Computed values

crystal, space group, functional, remark, result, observed
orthorhombic TiWO₄, Cmmm, HSE06, -, electronic contribution to the dielectric constant 9.52; real part of the refractive index 3.09; birefringence 0.853; reflectance in the transparent region below the gap 0.261; electronic contribution to the polarizability 11.7 Å³ per formula unit, -
hexagonal La₃AuSnS₇, P6₃, r²SCAN, -, electronic contribution to the dielectric constant 7.06; ionic permittivity 9.62; real part of the refractive index 2.66; birefringence 0.039; reflectance in the transparent region below the gap 0.205; electronic contribution to the polarizability 46.0 Å³ per formula unit, -
triclinic NaBrO₂·3H₂O, P1̄, r²SCAN and r²SCAN+rVV10, -, electronic contribution to the dielectric constant 2.40; ionic permittivity 2.34; real part of the refractive index 1.55; birefringence 0.115; reflectance in the transparent region below the gap 0.046; electronic contribution to the polarizability 9.99 Å³ per formula unit, -
K2AgNbS4, Fddd, HSE06, -, electronic contribution to the dielectric constant 4.09; real part of the refractive index 2.02; birefringence 0.274; reflectance in the transparent region below the gap 0.114; electronic contribution to the polarizability 26.1 Å³ per formula unit, -
tetragonal Sr₄CaS₅, I4/mmm, r²SCAN and r²SCAN+rVV10, -, electronic contribution to the dielectric constant 4.36; ionic permittivity 6.50; real part of the refractive index 2.09; birefringence 0.001; reflectance in the transparent region below the gap 0.124; electronic contribution to the polarizability 33.3 Å³ per formula unit, -
monoclinic MnZrS₃, P2₁/m, HSE06, -, electronic contribution to the dielectric constant 9.10; real part of the refractive index 3.02; birefringence 0.259; reflectance in the transparent region below the gap 0.252; electronic contribution to the polarizability 16.4 Å³ per formula unit, -
Bi2GeSe4, R-3m, r²SCAN and r²SCAN+rVV10, -, electronic contribution to the dielectric constant 19.0; real part of the refractive index 4.36; birefringence 0.925; reflectance in the transparent region below the gap 0.393; electronic contribution to the polarizability 38.7 Å³ per formula unit; highest longitudinal-optic (LO) polar mode frequency 186 cm⁻¹, -
Na2C2O4N8·3H2O, C2, r²SCAN, -, electronic contribution to the dielectric constant 2.86; ionic permittivity 2.12; real part of the refractive index 1.69; birefringence 0.647; reflectance in the transparent region below the gap 0.066; electronic contribution to the polarizability 23.7 Å³ per formula unit, -
monoclinic Mg₂ZrTiN₄, P2/m, HSE06, -, electronic contribution to the dielectric constant 7.97; real part of the refractive index 2.82; birefringence 0.502; reflectance in the transparent region below the gap 0.227; electronic contribution to the polarizability 14.2 Å³ per formula unit, -
rhombohedral Lu₂O₃ (lutetia), R3̄c, r²SCAN, -, electronic contribution to the dielectric constant 3.98; ionic permittivity 10.4; real part of the refractive index 1.99; birefringence 0.057; reflectance in the transparent region below the gap 0.110; electronic contribution to the polarizability 8.08 Å³ per formula unit, "Lu2O3 (Ia-3): electronic permittivity = 4, refractive index = 1.9349 (at 589 nm)"
triclinic SbPS, P1, r²SCAN and r²SCAN+rVV10, -, electronic contribution to the dielectric constant 9.54; ionic permittivity 2.19; real part of the refractive index 3.09; birefringence 0.355; reflectance in the transparent region below the gap 0.261; electronic contribution to the polarizability 14.0 Å³ per formula unit, -
monoclinic Sr₃Ge₂As₄, P2₁/c, r²SCAN and r²SCAN+rVV10, -, electronic contribution to the dielectric constant 9.73; ionic permittivity 6.20; real part of the refractive index 3.12; birefringence 0.270; reflectance in the transparent region below the gap 0.265; electronic contribution to the polarizability 43.4 Å³ per formula unit, -
beta-yttrium fluorosulfide, -, HSE06, -, electronic contribution to the dielectric constant 4.17; real part of the refractive index 2.04; birefringence 0.007; reflectance in the transparent region below the gap 0.117; electronic contribution to the polarizability 7.27 Å³ per formula unit, -
SrCuScS3, Cmcm, r²SCAN, -, electronic contribution to the dielectric constant 6.82; ionic permittivity 10.7; real part of the refractive index 2.61; birefringence 0.294; reflectance in the transparent region below the gap 0.199; electronic contribution to the polarizability 19.0 Å³ per formula unit, -
orthorhombic Cs₂Pd₃S₄, Fmmm, HSE06, -, electronic contribution to the dielectric constant 5.60; real part of the refractive index 2.37; birefringence 0.486; reflectance in the transparent region below the gap 0.165; electronic contribution to the polarizability 33.7 Å³ per formula unit, -
orthorhombic Sr₅(BO₃)₃Cl, C222₁, r²SCAN, -, electronic contribution to the dielectric constant 2.93; ionic permittivity 6.62; real part of the refractive index 1.71; birefringence 0.023; reflectance in the transparent region below the gap 0.069; electronic contribution to the polarizability 24.7 Å³ per formula unit, -
Sr4Zr4O11, P1, HSE06, -, electronic contribution to the dielectric constant 5.06; real part of the refractive index 2.25; birefringence 0.109; reflectance in the transparent region below the gap 0.148; electronic contribution to the polarizability 38.2 Å³ per formula unit, -
M'-LuTaO4, P2/c, r²SCAN, -, electronic contribution to the dielectric constant 4.40; ionic permittivity 13.7; real part of the refractive index 2.10; birefringence 0.082; reflectance in the transparent region below the gap 0.126; electronic contribution to the polarizability 9.06 Å³ per formula unit, "electronic permittivity = 4.18 (M'-type fergusonite, P2/a, ceramic, 300 K, infrared reflectivity fit)"
tetragonal Mg₄GeSi, P4/mmm, HSE06, -, electronic contribution to the dielectric constant 13.2; real part of the refractive index 3.63; birefringence 0.001; reflectance in the transparent region below the gap 0.322; electronic contribution to the polarizability 24.5 Å³ per formula unit, -
monoclinic YWN₃, P2₁/m, HSE06, -, electronic contribution to the dielectric constant 6.13; real part of the refractive index 2.48; birefringence 0.270; reflectance in the transparent region below the gap 0.180; electronic contribution to the polarizability 11.8 Å³ per formula unit, -
tetragonal K₃IO₅, P4/nmm, r²SCAN, has imaginary modes, electronic contribution to the dielectric constant 2.62; real part of the refractive index 1.62; birefringence 0.078; reflectance in the transparent region below the gap 0.056; electronic contribution to the polarizability 13.2 Å³ per formula unit; highest longitudinal-optic (LO) polar mode frequency 845 cm⁻¹, -
rhombohedral Sr₃In(BO₃)₃, R3̄, r²SCAN, -, electronic contribution to the dielectric constant 3.10; ionic permittivity 7.30; real part of the refractive index 1.76; birefringence 0.029; reflectance in the transparent region below the gap 0.076; electronic contribution to the polarizability 19.4 Å³ per formula unit, -
Cs3CoCl5, I4/mcm, r²SCAN+U+rVV10 and HSE06, -, electronic contribution to the dielectric constant 2.62; ionic permittivity 2.93; real part of the refractive index 1.62; birefringence 0.005; reflectance in the transparent region below the gap 0.056; electronic contribution to the polarizability 25.0 Å³ per formula unit, -
cubic Sr₂RhTaO₆, Fm3̄m, HSE06, -, electronic contribution to the dielectric constant 4.93; real part of the refractive index 2.22; birefringence 0.000; reflectance in the transparent region below the gap 0.144; electronic contribution to the polarizability 17.0 Å³ per formula unit, -